When BaYNiO₄ (Pnma, orthorhombic) is calculated with r²SCAN+U, the E_f is -2.7 eV atom⁻¹.

When Mn2PdGa (I4/mmm) is calculated with DFT-r2SCAN, the compression modulus is 108 GPa.

When TiTaBi₂ (C2/m, monoclinic) is calculated with r²SCAN+rVV10, the mass density is 12.07 g/cm^3, the formation energy with respect to competing phases is 67 meV/atom, the cohesive energy per atom is 4.68 eV atom⁻¹ and the density of states at the Fermi level is 0.46 per eV per atom.

We ran DFT-r2SCAN on a (102) slab of Ti₄Co₂Pd₃Sn₄ (P4₂/nmc, tetragonal) and found that its work function is 4.1 eV.

When Cr₁₂O₁₇ (C2, monoclinic) (double counting: following, bands: r2scan, kelvin: 600) is calculated with r²SCAN+DMFT at 600 K, the relative spectral weight of the magnetic ions at the poorer edge of that gap is 60 %.

We ran r²SCAN+U+rVV10 on CdMnGeO₄ (Pnma, orthorhombic) and found that its compression modulus is 121 GPa.

We ran DFT-r2SCAN on CuBe₂GaTe₄ (I4̄, tetragonal) and found that its elastic shear modulus is 35 GPa and its tensile modulus is 87 GPa.

When Al₂Ti₂O₇ (P1, triclinic) is calculated with DFT-r2SCAN, the magnetization M is 0.0 μB/atom.

We ran DFT-PBEsol on ZrO2 (Pca21) and found that its E_f is -3.5 eV atom⁻¹. Experimentally, ZrO2 (monoclinic, P21/c) has a formation enthalpy of -1080 kJ/mol (298 K).

When RaBiO₃ (I4/m, tetragonal) is calculated with DFT-r2SCAN, the E_f is -1.9 eV atom⁻¹.

We ran DFT-r2SCAN on L10 MnIr (P4/mmm) and found that its volume per atom is 14 Å3/atom. Experimentally, it has a volume of 13.53 Å³/atom (diffraction).

When Li₂RuVO₆ (Pc, monoclinic) is calculated with DFT-r2SCAN, the E_f is -2.0 eV atom⁻¹.

We ran HSE06 under pressure (with r²SCAN's cells and pressures) on CaCd₂P₂ (P3̄m1, trigonal) and found that its derivative of the minimum direct HSE06 bandgap with respect to ln V is -3.82 eV.

We ran DFT-r2SCAN on LiNbFe₂P₂ (Pmma, orthorhombic) and found that its E_f is -0.6 eV atom⁻¹.

We ran DFT-r2SCAN on a (201) slab of Li₂Au₅Al (Pbam, orthorhombic) and found that its E_surf is 0.8 J/m^2.

We ran r²SCAN+rVV10 on Zn3AlAs3 (Cm) and found that its volume per atom is 21 Å3/atom.